Calculated properties

Compound & Space group & System & measured & Method & Remark & Result \\
\hline
TaPtS3Se & Pm & sheet, 1 layer & - & LDA & - & formation energy -0.71 eV per atom \\
HfSrO$_{3}$ & Pnma & (100) surface, film 5.8 angstroms in thickness & - & r2SCAN+D3(BJ)-ATM & - & surface energy 1.44 J/m² \\
PtSn4 & Ccce & - & volume 23.39 Å³/atom (diffraction) & PET-OMat-S (machine-learned potential) & - & volume 24.8 Å³ per atom \\
GeSb$_{2}$SeTe$_{3}$ & R3m & P on the Se site (P$_{\mathrm{Se}}$), ε$_{biaxial}$ = -1.5%, strain plane (0001) in the ordered-cell basis, doping level 1/4 & - & LDA & doubtful: it includes the strain energy of another functional's geometry & substitution energy 0.84 eV \\
Si3GeC4 & P-43m & - & - & PBEsol & - & bulk modulus 212 GPa \\
melilite-type ZnBa$_{2}$Ge$_{2}$O$_{7}$ & - & neutral Ba vacancy (V$_{\mathrm{Ba}}$), 24-atom host supercell & - & r²SCAN & - & net spin moment of the cell 2 μB; largest spin moment on one atom 0.219 μB \\
AgO & P4$_{2}$/mmc & - & - & PBEsol & - & density of states within about 0.2 eV of the Fermi level 0.439 states/eV per atom; mean Fermi velocity 3.607 10⁵ m/s \\
CdAl2HfO6 & P-3m1 & (11-20) surface, 3.4 Å film & - & MACE-MPA-0 (machine-learned potential) & - & surface energy 0.38 J/m² \\
MoWSi$_{4}$ & Cmmm & (010) surface, film 11.7 angstroms in thickness & - & PBEsol & - & density of states within about 0.2 eV of the Fermi level 0.399 states/eV per atom \\
thortveitite-type In$_{2}$Si$_{2}$O$_{7}$ & - & - & - & PBE+D3(BJ) & - & theoretical band gap 2.89 eV \\
rutile-type CoF$_{2}$ & - & - & ordered moment 2.57 μB (for Co, at a low temperature) & HSEsol & - & theoretical widest gap near the Fermi level 4.617 eV; theoretical gap between filled and empty levels 4.617 eV; largest spin moment on one atom 2.783 μB \\
SnSiGe$_{2}$ & R3m & B on the Si site (B$_{\mathrm{Si}}$), sublattice concentration 1/7 & - & PBE & - & density of states within about 0.4 eV of the Fermi level 0.123 states/eV per atom \\